r2SCAN+U predicts that K4Fe3F12 (R-3m) (remark: the magnetic order is undecided) has a total magnetic moment per atom of 0.3 Bohr magnetons per atom. Experiment gives it a net moment of 0.285 μB/atom (at 10 K, by magnetisation and neutron diffraction, on a powder).
DFT-r2SCAN predicts that potassium silver titanium telluride (KAg3TiTe4) (P-43m) has a ρ of 4.92 g/cc, an energy above the lowest-energy combination of other phases of 25 meV atom⁻¹ and an energy of cohesion of 3.14 eV atom⁻¹.
DFT-HSE06 predicts that thallium hafnium bromide (Tl2HfBr6) (P4/mnc) has a calculated bandgap of 4.0 eV.
rev-vdW-DF2 gives titanium mercury hydride (Ti2HgH2) (I4/mmm) a ρ of 8.58 g/cc, an energy above the lowest-energy combination of other phases of 19 meV atom⁻¹ and a density of states at the Fermi energy of 0.75 per eV per atom.
DFT-r2SCAN predicts that barium zirconium titanium oxide (Ba4ZrTi3O12) (P4mm) has a ρ of 6.00 g/cc, an energy above the lowest-energy combination of other phases of 5 meV atom⁻¹ and an energy of cohesion of 6.55 eV atom⁻¹.
DFT-r2SCAN predicts that Ge (P-6m2) has an E_form of 0.1 eV atom⁻¹.
DFT-HSE06 gives calcium zirconium oxide (CaZrO3) (R-3) an E_form of -3.4 eV atom⁻¹. Experiment gives CaZrO3 (perovskite, Pnma) a formation enthalpy of -1766.9 kJ/mol (298.15 K).
PET-OMat, quasi-harmonic to first order (on a structure that the potential relaxed and DFT didn't) gives CrReO4F2 (P1) an average linear thermal expansion coefficient at 300 K (machine-learning potential) of 13.9 ×10⁻⁶ K⁻¹, a mean linear thermal expansion coefficient from 300 to 1000 K predicted by a machine-learning potential of 15.5 ×10⁻⁶ K⁻¹ and a mean Grüneisen constant at 300 K using a machine-learned force field of 0.67.
DFT-r2SCAN predicts that intermetallic ZrMn2 (P63/mmc) has a ρ of 6.70 g/cc, an energy above the lowest-energy combination of other phases of -81 meV atom⁻¹, an energy of cohesion of 4.22 eV atom⁻¹ and a density of states at the Fermi energy of 0.49 per eV per atom.
DFT-HSE06 gives α-SnSe a calculated minimum direct energy gap of 1.30 eV. Measurements on it find a smallest direct gap of 1.2 eV (orthorhombic, 300 K).
DFT-HSE06 predicts that CsRbPtAs2 (Cmcm) has a calculated bandgap of 1.4 eV.
DFT-HSE06 gives Th2(CN2)N2 (Fmmm) a calculated bandgap of 3.1 eV.
DFT-r2SCAN predicts that LiW2BO8 (P2) has a ρ of 5.96 g/cc, an energy above the lowest-energy combination of other phases of 50 meV atom⁻¹ and an energy of cohesion of 6.22 eV atom⁻¹.
DFT-r2SCAN gives AlAsO4 (Cmmm) a mean atomic volume of 9 Å^3/atom. As measured, AlAsO4 (P3121) has a volume of 13.68 Å³/atom (diffraction).
PBEsol, harmonic gives K2Cd(N3)4 (I-42m) a PBEsol frequency of the lowest zone-center optical mode (imaginary given as negative) of 29 1/cm, a PBEsol wavenumber of the highest mode at q = 0 with no LO-TO correction of 2181 1/cm, a PBEsol-calculated frequency of the lowest-lying cell-doubling phonon (negative for an unstable mode) of -41 1/cm, a GGA-PBEsol frequency of the leading phonon instability (negative, 0 if absent) of -41 1/cm and an upper edge of the PBEsol phonon spectrum of 2213 1/cm.
HSEsol gives MgPo (F-43m) an E_form of -0.8 eV atom⁻¹.
DFT-r2SCAN gives Sr2CmTaO6 (R3) (remark: the magnetic order is undecided) a maximum on-site magnetic moment of 6.29 μ_B, a magnetization of 0.00 T and a magnetic energy difference ΔE = E_other − EFM (lowest-energy other order) of 0.0 meV per magnetic atom.
DFT-PBE predicts that potassium vanadium telluride (KVTe2) (P21/m) has a ρ of 4.86 g/cc, an energy above the lowest-energy combination of other phases of 6 meV atom⁻¹ and an energy of cohesion of 3.36 eV atom⁻¹.
DFT-PBE predicts that ZrNiPb (F-43m) has a mean atomic volume of 20 Å^3/atom.
a study of an altermagnet's splitting in HSE06 (with r2SCAN+U's k-mesh correction) predicts that CoPO4·H2O (C2/c) (remark: from a coarse k-mesh) has a HSE06 mean altermagnetic band splitting of 0.055 eV.
DFT-r2SCAN predicts that LiTiVO4 (Imma) has a mean atomic volume of 10 Å^3/atom.
DFT-PBE gives UW4C4 (I4/m) a maximum on-site magnetic moment of 0.88 μ_B, a magnetization of 0.12 T, an abs(P(EF)) of 20 % and a magnetic energy difference ΔE = E_other − EFM (lowest-energy other order) of 2 meV per magnetic atom.
DFT-r2SCAN gives manganese sulfide (Mn5S8) (P-3m1) a ρ of 3.59 g/cc, an energy above the lowest-energy combination of other phases of 38 meV atom⁻¹, an energy of cohesion of 3.91 eV atom⁻¹ and a density of states at the Fermi energy of 0.32 per eV per atom.
r2SCAN+U predicts that cesium silver manganese oxide (CsAgMnO3) (P21/m) has a total magnetic moment per atom of 0.0 Bohr magnetons per atom.
r2SCAN+U predicts that cesium vanadium oxide (CsV2O5) (Pna21) (remark: the magnetic order is undecided) has a total magnetic moment per atom of 0.1 Bohr magnetons per atom.
DFT-HSE06 predicts that Ni2In-type SrF2 has an E_form of -3.9 eV atom⁻¹. Experimentally, SrF2 (Fm-3m) has a formation enthalpy of -1216.3 kJ/mol (298 K).
DFT-PBE gives titanium oxide (Ti9O) (C2/m) an E_form of -0.6 eV atom⁻¹.
r2SCAN+U gives iron oxide (Fe2O3) (P-1) a maximum on-site magnetic moment of 3.97 μ_B, a magnetization of 0.00 T and a magnetic energy difference ΔE = E_other − EFM (lowest-energy other order) of -189 meV per magnetic atom. When Fe2O3 (α, R-3c) is measured, the ordered moment is 4.9 μB (for Fe). When Fe2O3 (γ) is measured, the saturation magnetisation is 0.503 T.
DFT-r2SCAN predicts that Tl3PO4 (P63) has a ρ of 7.34 g/cc and an energy of cohesion of 4.31 eV atom⁻¹.
DFT-HSE06 predicts that barium zinc phosphide (Ba2ZnP2) (Ibam) has an E_form of -1.0 eV atom⁻¹.
DFT-r2SCAN gives sodium strontium scandium selenide (NaSr2ScSe4) (Cmmm) a calculated minimum direct energy gap of 1.99 eV.
DFT-PBE predicts that AuAsTe (P212121) (compare: mixture) has a V_atom (PBE) of 28.37 Å^3/atom and a ΔEf (PBE) of -0.048 eV atom⁻¹.